Calculated properties

When WMoS2Se2 (P-6m2) (-3% equibiaxial strain in (0001)) is calculated with r2SCAN, the calculated bandgap is 0.86 eV. In experiments on WMoS2Se2 (alloy, P63/mmc), the optical gap is 1.74 eV (nanostructure, UV-Vis absorbance).